Calculated properties

| formula | space group | system | method | remark | result | measured |
|---|---|---|---|---|---|---|
| Zn2STe | P3m1 | - | DFT-PBEsol | - | lowest optical phonon at the zone centre (negative if imaginary) 48.61 cm⁻¹ | - |
| diamond-cubic Ge | Fd-3m | - | GFN1-xTB (tight binding) | - | volume 24.4 Å³ per atom | volume 22.64 Å³/atom (298 K, diffraction) |
| InScSiGeO$_7$ | P1 | -2.4% biaxial strain parallel to (001) | r2SCANh | - | calculated smallest direct gap 4.998 eV | - |
| intermetallic TaNi$_3$ | Pmmn | - | DFT (LDA) | doubtful: it includes the strain energy of another functional's geometry | energy of formation -0.39 eV per atom | - |